Computed values

| Crystal | Symmetry | Case | experimental value | Method | Remark | Result |
|---|---|---|---|---|---|---|
| alpha-Li3N | - | +1% [0001] uniaxial strain | unstrained Li3N (P6/mmm): volume 11.36 Å³/atom (diffraction) | BLYP | - | V/N 11.3 Å3/atom |
| cubic perovskite KMgF3 | - | - | - | PBEsol | - | electron effective mass 0.51 mₑ |
| Ru2AsS | Pmm2, orthorhombic | pressure: 5 GPa | - | r2SCAN | - | near-Fermi-level density of states (DOS, window half-width ≈ 0.2 eV) 0.463 states/eV per atom; mean carrier speed at the Fermi energy 4.039 10⁵ m/s |
| CdHgBr4 | - | sheet, +0.8% in-plane uniaxial strain perpendicular to the shortest lattice vector | - | PBE | - | in-plane strain perpendicular to the loading direction -0.367 % |
| CsRbH2 | P4/mmm, tetragonal | - | - | vdW-DF-C09 | - | electron effective mass 0.38 mₑ |
| FeGeSi | Ima2, orthorhombic | treated as non-magnetic | - | PBEsol | doubtful | near-Fermi-level density of states (DOS, window half-width ≈ 0.4 eV) 0.808 states/eV per atom |
| orthorhombic CsPbBr3 | Pnma | - | density 4.87 g/cm³ (orthorhombic, 300 K), a = 5.874 Å (perovskite, on the paper's own axes) | PBE | - | mass per unit volume 4.590 g/cm³; mean distance to the closest neighbouring atom 3.175 Å; length of lattice vector a 8.520 Å; b lattice parameter 11.89 Å; c-axis length 8.281 Å; ⟨dNN⟩ (Pb site, 6-fold coordination) 3.046 Å |
| ferroelectric NaNO2 | - | +2% [010] uniaxial strain | unstrained NaNO2 (Imm2): volume 13.92 Å³/atom (diffraction) | PBE | - | V/N 14.1 Å3/atom |
| W4S7Te | Cm, monoclinic | -1.6% [100] uniaxial strain | - | GFN1-xTB (tight binding) | - | V/N 17.3 Å3/atom |
| Zr3NbC4 | R-3m, rhombohedral | - | - | PBE | - | heat of formation -0.86 eV per atom |
| zinc-blende GaP | - | - | band gap 2.24 eV (p-type) | HSE06@PBE | - | computed energy gap 2.21 eV |
| TaW6 | C2/m, monoclinic | -1.2% equibiaxial strain in (001) | - | r2SCAN | doubtful: the k-mesh, or the interpolation on it, may be too coarse | near-Fermi-level density of states (DOS, window half-width ≈ 0.2 eV) 0.370 states/eV per atom |
| Zr4CoIr3Sb4 | P-43m | - | - | LDA | - | modulus of rigidity (Hill average) 79.91 GPa; Young's modulus E in the Hill approximation 208.2 GPa; c11 283.5 GPa; c12 122.1 GPa; c44 79.39 GPa |
| Hf2PtNiGe2 | P-4m2, tetragonal | - | - | PBEsol | - | heat of formation -0.89 eV per atom |
| Ga2AlAs3 | P3m1 | - | - | PBE | - | transverse wave speed cT in a polycrystalline solid 2.973 km s⁻¹; elastic Debye temperature θD 341.6 K |
| Ga3AlO6 | Cm, monoclinic | -1.6% equibiaxial strain in (100) | - | PBE | - | ΔE vs. the undeformed cell 4.349 meV/atom; average in-plane stress (σxx + σyy)/2 (tensile > 0) -3.979 GPa |
| Ba2PbO4 | I4/mmm, tetragonal | in the unit cell of Ba2HfO4 | - | PBEsol | without LO-TO splitting | highest optical phonon frequency at Γ 708 1/cm |
| hexagonal close-packed Nb | - | - | - | r2SCAN | - | near-Fermi-level density of states (DOS, window half-width ≈ 0.2 eV) 1.303 states/eV per atom; mean carrier speed at the Fermi energy 4.840 10⁵ m/s |
| Ti2Sn2S5Se3 | Pm | on the lattice of Zr2Sn2S5Se3 | - | r²SCAN+D3(BJ) | - | mean distance to the closest neighbouring atom 2.529 Å; ⟨dNN⟩ (Ti site, 6-fold coordination) 2.528 Å |
| Ti5C2N3 | R-3m, rhombohedral | - | - | WC | - | near-Fermi-level density of states (DOS, window half-width ≈ 0.2 eV) 0.316 states/eV per atom |
| VSn2S3Se3 | P3m1, trigonal | -2.4% [1-100] uniaxial strain | - | PBE+D3(BJ) | - | length of lattice vector a 3.559 Å; c-axis length 17.61 Å; mass per unit volume 5.260 g/cm³; mean distance to the closest neighbouring atom 2.547 Å; shortest bond length from S to its first coordination sphere 2.542 Å; longest center-to-vertex distance in the S coordination polyhedron 2.573 Å |
| CuAl2-type Pb2Au | - | - | volume 25.13 Å³/atom (diffraction) | LDA | - | V/N 24.6 Å3/atom |
| TaNbC2 | R-3m, rhombohedral | - | - | r2SCAN | doubtful: it includes the strain energy of another functional's geometry | heat of formation -0.71 eV per atom |
| CuAu-ordered GaAlN2 | - | +1.5% [001] uniaxial strain | - | revTPSS | - | V/N 11.1 Å3/atom |
| MoSeTe | P63mc | - | - | MACE-MPA-0+D3(BJ) (machine-learned potential) | - | lowest optical phonon frequency at Γ (imaginary shown as negative) 21.10 1/cm |
| Re | P63/mmc, hexagonal | +3% [0001] uniaxial strain | - | PBE | - | lowest optical phonon frequency at Γ (imaginary shown as negative) 82.07 1/cm |
| MnCo7 | P4/mmm | - | - | PBEsol | - | V/N 10.4 Å3/atom |
| MgZnSn2O6 | Pm, monoclinic | +1.5% [010] uniaxial strain | - | PBEsol | - | electron effective mass 0.15 mₑ |
| GaTe | - | sheet, ε_biax = +0.75% in plane | - | PBEsol | without LO-TO splitting | highest optical phonon frequency at Γ 286 1/cm |
| Si2ZrO6 | Immm, orthorhombic | - | - | r2SCAN | - | computed direct band gap 2.730 eV |
| La2Lu2N3F3 | Pm, monoclinic | +2% equibiaxial strain in (001) | - | r2SCAN | - | V/N 16.1 Å3/atom |
| As2S2Te | I41md, tetragonal | - | - | PET-OMat-S (machine-learned potential) | - | lowest optical phonon frequency at Γ (imaginary shown as negative) -126.8 1/cm |